{"compound": "ScAl2N3", "space_group": "Cm", "system": "C incorporated on the N sublattice (site 2 of 6), 16.7% C", "method": "HSE06", "remark": "doubtful", "theoretical maximum gap around the Fermi energy [eV]": 1.952, "total spin moment per cell [μB]": 0.500, "largest single-site spin moment (m_max) [μB]": 0.200}
{"compound": "CuAlSe2", "space_group": "P42/m", "system": "Cd incorporated on the Cu sublattice, 1 in 8", "method": "LC-ωPBE", "remark": "doubtful", "theoretical maximum gap around the Fermi energy [eV]": 5.480, "experiment": "undoped CuAlSe2 (chalcopyrite, I-42d): band gap = 2.67 eV"}
{"compound": "orthorhombic LaTaO4", "system": "Au incorporated on the Ta sublattice, 1 in 4", "method": "HSE06", "theoretical maximum gap around the Fermi energy [eV]": 2.955, "theoretical highest occupied to lowest unoccupied eigenvalue gap [eV]": 2.955}
{"compound": "Mg2ScSbO6", "space_group": "R3", "system": "neutral O vacancy defect (site 2 of 2), 40-atom cell", "method": "DD-RSH-CAM", "theoretical maximum gap around the Fermi energy [eV]": 4.544, "theoretical highest occupied to lowest unoccupied eigenvalue gap [eV]": 4.544}
{"compound": "wolframite-type MgWO4", "method": "HSEsol", "theoretical maximum gap around the Fermi energy [eV]": 4.704, "theoretical highest occupied to lowest unoccupied eigenvalue gap [eV]": 4.704, "experiment": "optical gap = 4.17 eV (at an unstated temperature, by ultraviolet–visible spectroscopy, on a sample made by solid-state reaction)"}
{"compound": "perovskite KTaO3", "system": "Y incorporated on the Ta sublattice, 1 in 7", "method": "HSE06", "theoretical maximum gap around the Fermi energy [eV]": 3.627, "theoretical highest occupied to lowest unoccupied eigenvalue gap [eV]": 0.000, "total spin moment per cell [μB]": 1.998, "largest single-site spin moment (m_max) [μB]": 0.122, "experiment": "undoped KTaO3 (perovskite, Pm-3m): band gap = 3.5 eV (approximate)"}
{"compound": "SrMg2CrN4", "space_group": "Pmn21", "system": "O incorporated on the N sublattice (site 1 of 3), 1 in 16", "method": "r²SCAN+rVV10", "remark": "doubtful", "theoretical maximum gap around the Fermi energy [eV]": 1.231}
{"compound": "Cs2BaThS4", "space_group": "P2/m", "method": "DSH", "theoretical maximum gap around the Fermi energy [eV]": 3.840, "theoretical highest occupied to lowest unoccupied eigenvalue gap [eV]": 3.840}
{"compound": "In2Ga2P3Sb", "space_group": "P1", "system": "Zn incorporated on the Ga sublattice (site 2 of 2), 1 in 8", "method": "HSE06", "theoretical maximum gap around the Fermi energy [eV]": 0.214, "theoretical highest occupied to lowest unoccupied eigenvalue gap [eV]": 0.000}
{"compound": "Na2BiSbO4", "space_group": "C2", "system": "N substituting for O (3-fold site), 1 in 16", "method": "r²SCANh", "theoretical maximum gap around the Fermi energy [eV]": 1.372, "theoretical highest occupied to lowest unoccupied eigenvalue gap [eV]": 1.372, "total spin moment per cell [μB]": 1, "largest single-site spin moment (m_max) [μB]": 0.287}
{"compound": "WAlO4", "space_group": "C2/m", "system": "Ag incorporated on the W sublattice, 1 in 8", "method": "HSEsol", "theoretical maximum gap around the Fermi energy [eV]": 1.617, "theoretical highest occupied to lowest unoccupied eigenvalue gap [eV]": 1.617, "total spin moment per cell [μB]": 1, "largest single-site spin moment (m_max) [μB]": 0.520}
{"compound": "BiSb2GaSe6", "system": "two-dimensional crystal", "method": "GAM", "theoretical maximum gap around the Fermi energy [eV]": 0.640, "theoretical highest occupied to lowest unoccupied eigenvalue gap [eV]": 0.640}
{"compound": "Ga2Al5N7", "space_group": "Imm2", "system": "O incorporated on the N sublattice (site 2 of 4), 7.14% O", "method": "HSE12s", "remark": "doubtful: a hybrid seldom loses a moment, so this one has probably kept a false state from its start", "theoretical maximum gap around the Fermi energy [eV]": 3.458, "theoretical highest occupied to lowest unoccupied eigenvalue gap [eV]": 0.000, "total spin moment per cell [μB]": 0.000, "largest single-site spin moment (m_max) [μB]": 0.000}
{"compound": "CsAlCl4", "space_group": "Pnma", "system": "neutral Al vacancy defect, 24-atom cell", "method": "GW (G0W0 from r²SCAN)", "remark": "doubtful: the cell, or its vacuum, may be too small for this result", "theoretical maximum gap around the Fermi energy [eV]": 4.400, "theoretical highest occupied to lowest unoccupied eigenvalue gap [eV]": 4.400}
{"compound": "Zn3Al2Sn3N8", "space_group": "P-4", "system": "Ga incorporated on the Al sublattice (site 2 of 2), 1 in 4", "method": "r²SCANh", "theoretical maximum gap around the Fermi energy [eV]": 1.548, "theoretical highest occupied to lowest unoccupied eigenvalue gap [eV]": 1.548}
{"compound": "hexagonal CrSi2", "system": "Te incorporated on the Cr sublattice, 1 in 9", "method": "HSE06", "theoretical maximum gap around the Fermi energy [eV]": 0.327, "theoretical highest occupied to lowest unoccupied eigenvalue gap [eV]": 0.327, "experiment": "undoped CrSi2 (C40 hexagonal, P6222): band gap = 0.35 eV (indirect)"}
{"compound": "Cd7ZnS5Se3", "space_group": "P3m1", "system": "I incorporated on the Se sublattice (site 1 of 3), 1 in 9", "method": "PBEsol", "remark": "doubtful", "theoretical maximum gap around the Fermi energy [eV]": 0.425}
{"compound": "cuprite Cu2O", "system": "Sn incorporated on the Cu sublattice, 1 in 16", "method": "HSE06", "theoretical maximum gap around the Fermi energy [eV]": 1.119, "theoretical highest occupied to lowest unoccupied eigenvalue gap [eV]": 0.000, "experiment": "undoped Cu2O (Pn-3m): band gap = 2.17 eV"}
{"compound": "Ga6AlAs7", "space_group": "C2", "method": "DSH", "theoretical maximum gap around the Fermi energy [eV]": 1.839, "theoretical highest occupied to lowest unoccupied eigenvalue gap [eV]": 1.839}
{"compound": "2H-WSe2", "system": "Pt incorporated on the W sublattice, 12.5% Pt", "method": "HSE06", "theoretical maximum gap around the Fermi energy [eV]": 0.698, "theoretical highest occupied to lowest unoccupied eigenvalue gap [eV]": 0.698, "experiment": "undoped WSe2 (2H, P63/mmc): band gap = 1.2 eV"}
{"compound": "BiInO3", "space_group": "R3c", "system": "Ti incorporated on the Bi sublattice, 1 in 8", "method": "r2SCAN", "theoretical maximum gap around the Fermi energy [eV]": 2.350, "theoretical highest occupied to lowest unoccupied eigenvalue gap [eV]": 0.672}
{"compound": "CrGaF4", "space_group": "C2/c", "method": "LDA", "theoretical maximum gap around the Fermi energy [eV]": 0.493, "theoretical highest occupied to lowest unoccupied eigenvalue gap [eV]": 0.493}
{"compound": "LaYTl2S4", "space_group": "P2/m", "system": "As incorporated on the S sublattice (next to 2 La, 3 Tl and 1 Y), 1 in 16", "method": "r2SCAN", "theoretical maximum gap around the Fermi energy [eV]": 1.565, "theoretical highest occupied to lowest unoccupied eigenvalue gap [eV]": 0.000}
{"compound": "HgZn3S3Se", "space_group": "R3m", "system": "neutral Se vacancy (next to 4 Zn), 48-atom cell", "method": "HSE06", "theoretical maximum gap around the Fermi energy [eV]": 1.581, "theoretical highest occupied to lowest unoccupied eigenvalue gap [eV]": 1.581}